Cu2SiSe3 (Cm, #8), Cm order with 50% unlike pairs by v2-sregTM -> 589 nm reflectivity 32.72 %, optical constant n at 589 nm 3.311, optical extinction coefficient at a wavelength of 589 nm 1.049, optical constant n at 193 nm 1.985, optical extinction coefficient at a wavelength of 193 nm 2.056
ordered Cd0.25Hg0.75S (R3m, #160) by DFT-r2SCAN -> cell volume per atom 26 Å³ per atom
YLaGeN2O2 (P3m1, #156) by DFT-r2SCAN -> electron band mass 0.62 m_e
Ir7Nb5 (Pmm2, #25), at 8 GPa by SevenNet-l3i5 (machine-learned potential) -> cell volume per atom 16 Å³ per atom
VCo4Ge6 (I-42m) by PET-OMat-S (machine-learned potential) -> cell volume per atom 15 Å³ per atom
CoFeO4 (Imm2, #44) by DFT-HSE06 (remark: doubtful) -> cell volume per atom 9 Å³ per atom
ordered Mg0.5Zn0.5CN2 (R-3m, #166) by DFT-r2SCAN -> cell volume per atom 11 Å³ per atom
MgAgInSe2S (P1) by DFT-HSE06 -> cell volume per atom 26 Å³ per atom
InRbCs2F6 (Fm-3m, #225) by DFT-PBEsol -> bulk modulus 33 GPa
Ga4AuAg2Sr (I4/mmm, #139), +3.6% uniaxial strain along [001] by v2-sregTM -> DOS near EF (about ±0.4 eV) 0.390 states/eV per atom
Co6SrAs2 (P4/mmm, #123) by PET-OMat-S (machine-learned potential) (remark: without LO-TO splitting) -> highest optical phonon frequency at Γ 277 cm-1
chalcopyrite silver aluminum sulfide by DFT-HSE06 -> cell volume per atom 21 Å³ per atom; vs measured: volume 20.80 Å³/atom (diffraction)